According to r²SCAN, H₄LiNa₃ (Pm3̄m, cubic) has a bulk modulus B0 of 27 GPa. According to GFN1-xTB (tight binding), Ag₄Br₃Cl (P4̄3m, cubic) has a bulk modulus B0 of 38 GPa. At the MACE-MPA-0 (machine-learned potential) level, PaPt₃ (P6₃/mmc, hexagonal) shows a bulk modulus B0 of 215 GPa. At the Stillinger-Weber (force field) level, sphalerite (SZn) shows a bulk modulus B0 of 79 GPa. Experiment gives it a bulk modulus of 75 GPa (zincblende). At the PET-MAD-S 1.6 (machine-learned potential) level, Ga6PNAs3Sb (Cm) shows a bulk modulus B0 of 72 GPa. At the MACE-MPA-0+D3(BJ) (machine-learned potential) level, CdMgO₄Zn₂ (Amm2, orthorhombic) shows a bulk modulus B0 of 102 GPa. According to PET-OMat-S (machine-learned potential), In4AlSb4As (P1) has a bulk modulus B0 of 41 GPa. At the PET-MAD-S 1.6 (machine-learned potential) level, B4 MgS shows a bulk modulus B0 of 58 GPa. Experiment gives MgS (Fm-3m) a bulk modulus of 78.9 GPa. At the optB88-vdW level, CdO₂Zn (P4/mmm, tetragonal) shows a bulk modulus B0 of 156 GPa. According to PET-OMat-S+D3(BJ) (machine-learned potential), C₄PdPtRb₄ (C2/m, monoclinic) has a bulk modulus B0 of 37 GPa. At the PBEsol+D3(BJ)-ATM level, ilmenite-type LiNbO3 (R-3) shows a bulk modulus B0 of 96 GPa. Measurements on LiNbO3 (R3c) find a bulk modulus of 115.4 GPa (single crystal, 298 K, constant E, Reuss value from measured single-crystal elastic constants). According to PET-OMat-S (machine-learned potential), AlN₃Sc₂ (C2/c, monoclinic) has a bulk modulus B0 of 208 GPa. According to PET-OMat-S (machine-learned potential), CoCu (C2/m) has a bulk modulus B0 of 170 GPa. At the PET-OMat-S (machine-learned potential) level, GeSi₃ (P4̄m2, tetragonal) shows a bulk modulus B0 of 80 GPa. At the SevenNet-l3i5 (machine-learned potential) level, CsKS₃ (Cmc2₁, orthorhombic) shows a bulk modulus B0 of 11 GPa. According to GGA-PBEsol, C₂GeSi₆Sn₃ (P3, trigonal) has a bulk modulus B0 of 96 GPa. At the PET-OMAD-S (machine-learned potential) level, AlGaSb₂ (Cm, monoclinic) shows a bulk modulus B0 of 48 GPa. According to SevenNet-l3i5 (machine-learned potential), CGePb₂ (R3m, rhombohedral) has a bulk modulus B0 of 42 GPa. At the GGA-PBEsol level, Na3LiAl4O8 (C2) shows a bulk modulus B0 of 81 GPa. According to MACE-MPA-0 (machine-learned potential), Al₃BiO₆ (R3, rhombohedral) has a bulk modulus B0 of 171 GPa. At the SevenNet-l3i5 (machine-learned potential) level, Si₂TiZr (Pmn2₁, orthorhombic) shows a bulk modulus B0 of 143 GPa. At the PBE+D3(BJ) level, Br₂Cd₃Cl₆Zn (P3m1, trigonal) shows a bulk modulus B0 of 20 GPa. At the MACE-MPA-0+D3(BJ) (machine-learned potential) level, O₃TiZn (C2/m, monoclinic) shows a bulk modulus B0 of 123 GPa. According to MACE-MPA-0 (machine-learned potential), O₄TiW (P2/c, monoclinic) (remark: doubtful: it relaxed to a cell whose proportions differ from the given one's by over 8%) has a bulk modulus B0 of 199 GPa. At the GGA-PBE level, Al₈CoCuRu₂ (P4/mmm, tetragonal) shows a bulk modulus B0 of 118 GPa. According to PET-MAD-S 1.6 (machine-learned potential), AlGa₄N₈ScY₂ (P3m1, trigonal) has a bulk modulus B0 of 151 GPa. At the PET-OMat-S (machine-learned potential) level, MgZn3O4 (P-43m) shows a bulk modulus B0 of 124 GPa. According to MACE-MPA-0 (machine-learned potential), CdGa₄O₈Zn (F4̄3m, cubic) has a bulk modulus B0 of 158 GPa. According to GGA-PBEsol, F₃H₆La₂Y (R3̄m, rhombohedral) has a bulk modulus B0 of 63 GPa. According to GGA-PBEsol, Cd₂MgO₆Zn₃ (Cm, monoclinic) has a bulk modulus B0 of 123 GPa. At the GGA-PBE level, rhombohedral AlLaO₃ shows a bulk modulus B0 of 180 GPa. In the lab, it shows a bulk modulus of 190 GPa. At the GGA-PBE level, FePtNi2 (Pmmm) shows a bulk modulus B0 of 201 GPa.